Computed values

According to RPA@r²SCAN, Rh₃IrMo₄ in I4/mmm has a heat of formation of -0.24 eV per atom.
At the DFT-PBEsol level, Sn₂Fe₃Nb₂ in R3m shows a heat of formation of -0.20 eV per atom.
According to DFT-r2SCAN, Al₄Au₃Ag in I4mm has a heat of formation of -0.28 eV per atom.
According to rVV10, Lu₂YF₃Br₆ in C2/m has a heat of formation of -2.82 eV per atom.
According to BLYP, BiZn₂Ba₂SbF₂ in P4mm has a heat of formation of -1.90 eV per atom.
According to r²SCAN+rVV10+SOC, TlKRb₂I₄ in P2/m has a heat of formation of -1.63 eV per atom.
According to DFT-PBEsol, TaSi in P6̄m2 has a heat of formation of -0.34 eV per atom.
At the r²SCAN+SOC level, GaLaSiN in P4/nmm shows a heat of formation of -0.77 eV per atom.
At the AM05 level, TaNa₃Se₂S₂ in Fmm2 shows a heat of formation of -0.97 eV per atom.
At the WC level, Mg₂Sr₃BaAsP₃ in Cm (remark: doubtful: it includes the strain energy of another functional's geometry) shows a heat of formation of -1.05 eV per atom.
At the DFT-PBEsol level, PtRhRuNb in Pmmm shows a heat of formation of -0.53 eV per atom.
Experiment gives MoCo3 (P63/mmc) a formation enthalpy of -21.2 kJ/mol (298 K, solid-electrolyte emf data). According to DFT-PBEsol, MoCo3 in I4/mmm has a heat of formation of -0.02 eV per atom.
At the DFT-HSE06 level, TlRuIrSc₃ in I4/mmm shows a heat of formation of -0.85 eV per atom.
At the DFT-HSE06 level, Ag₂NaCl₃ in I4/mmm shows a heat of formation of -1.05 eV per atom.
According to DFT-r2SCAN, HfZr2VN4 in P2/m has a heat of formation of -1.76 eV per atom.
According to SCAN, SrBaAg₂Sb₂ in P4̄m2 has a heat of formation of -0.55 eV per atom.
According to DFT-PBEsol, Ag₃Rh₃Mo₂ in Amm2 has a heat of formation of 0.27 eV per atom.
According to DFT-PBEsol, HgCu₂GeS₃Te in Cm has a heat of formation of -0.25 eV per atom.
According to DFT-PBEsol, Mg4InGaBi2N8 in Pm (remark: doubtful: two programs disagree under PBEsol) has a heat of formation of -0.19 eV per atom.
At the WC level, CdBaO₂ in P3₁21 shows a heat of formation of -1.95 eV per atom.
According to DFT-r2SCAN, Pb6S3SeTe2 in C2/m has a heat of formation of -0.61 eV per atom.
At the DFT-PBEsol level, AuAsO₄ in I4̄ (remark: doubtful: two programs disagree under PBEsol) shows a heat of formation of -0.72 eV per atom.
At the DFT-HSE06 level, Ga₄V₂Ca in I4/mmm shows a heat of formation of -0.35 eV per atom.
According to vdW-DF3-opt1, GaYRb₂Br₆ in R3̄ has a heat of formation of -1.87 eV per atom.